DFT results

Q: What does LDA give for TaNbCo2Si2 (P-4m2, no. 115)?
A: The calculated lowest direct bandgap is 1.192 eV.

Q: What does TASK give for SrCaZn2Cl8 (I-4, no. 82) (+5.4% shear strain between [001] and [110])?
A: The calculated lowest direct bandgap is 6.559 eV.

Q: What does WC give for Ba2LaTaO6 (R-3, no. 148)?
A: The calculated lowest direct bandgap is 3.770 eV.

Q: What does RS-DDH give for As2OSeS (P1, no. 1) (remark: doubtful: the cells may differ in a second way, such as a distortion that only some of them made, so their differences needn't come from the stated change)?
A: The calculated lowest direct bandgap is 2.796 eV.

Task: estimate the WC result for potassium iodate (P6_3, no. 173).
Answer: calculated lowest direct bandgap 4.493 eV
When KIO3 (P1) is measured, the optical gap is 4.02 eV (single crystal, 298 K, optical absorption edge).

Task: estimate the B3PW91 result for CdSiPSb (I2_12_12_1, no. 24) (on the lattice of CdSiPAs).
Answer: calculated lowest direct bandgap 1.491 eV

Task: estimate the GW (G0W0@PBE) result for K2PdS2 (Immm, no. 71).
Answer: calculated lowest direct bandgap 3.038 eV

Task: estimate the PBE0 result for CdZn2S3 (I-4m2, no. 119) (+0.75% biaxial strain in the (001) plane).
Answer: calculated lowest direct bandgap 3.436 eV

Q: What does HSE06 give for CsKCaBrI3 (Imm2) (on the lattice of CsRbCaBrI3)?
A: The calculated lowest direct bandgap is 4.782 eV.

Task: estimate the B3PW91 result for In3BN3P (P3m1, no. 156).
Answer: calculated lowest direct bandgap 0.365 eV

Task: estimate the LDA result for GaAlB2P4 (Amm2, no. 38).
Answer: calculated lowest direct bandgap 0.539 eV

Q: What does M06-SX give for CsPdBr3 (C2/m, no. 12)?
A: The calculated lowest direct bandgap is 3.147 eV.

Q: What does r2SCAN0 give for CdI2-type hafnium disulfide (+3% shear strain between [1-100] and [11-20])?
A: The calculated lowest direct bandgap is 3.638 eV.

Q: What does HSE12s give for In2Ga3Sb5 (Imm2)?
A: The calculated lowest direct bandgap is 0.492 eV.
As measured, Ga0.6In0.4Sb (alloy, F-43m) has a band gap of 0.4 eV (polycrystal, 300 K, electrical and optical).

Task: estimate the OFR2 result for MgLaCuP2 (P3m1, no. 156) (-0.8% biaxial strain in the (11-20) plane).
Answer: calculated lowest direct bandgap 1.261 eV

Task: estimate the r²SCAN result for Ge5Si (Imm2).
Answer: calculated lowest direct bandgap 0.923 eV

Task: estimate the HSE06 result for InGaBP3 (P3m1, no. 156) (+0.5% biaxial strain in the (0001) plane).
Answer: calculated lowest direct bandgap 0.875 eV, ΔE vs. the undeformed cell 0.507 meV/atom and half-trace of the in-plane stress tensor (compression negative) 0.899 GPa

Task: estimate the HSE03 result for cadmium gallate spinel.
Answer: calculated lowest direct bandgap 3.269 eV
When it is measured, the band gap is 3.5 eV (powder, diffuse reflectance).

Task: estimate the PBEsol result for SrGe2S3 (P-3m1, no. 164).
Answer: calculated lowest direct bandgap 0.800 eV

Task: estimate the DD-RSH-CAM result for BeZn5Se6 (P3m1).
Answer: calculated lowest direct bandgap 3.284 eV

Task: estimate the LAK result for Cd4Zn2SSe5 (P3m1, no. 156).
Answer: calculated lowest direct bandgap 1.544 eV

Task: estimate the LDA result for Ca2MgSe3 (Immm).
Answer: calculated lowest direct bandgap 2.237 eV

Q: What does ωB97X give for GaAl3N4 (P-4m2, no. 115) (-1% biaxial strain in the (100) plane)?
A: The calculated lowest direct bandgap is 9.699 eV.
As measured, Al0.75Ga0.25N (alloy, wurtzite, P63mc) has a band gap of 5.25 eV (film, 300 K, deep-UV photoluminescence).

Task: estimate the BEEF-vdW result for InGaP2O8 (C2).
Answer: calculated lowest direct bandgap 3.569 eV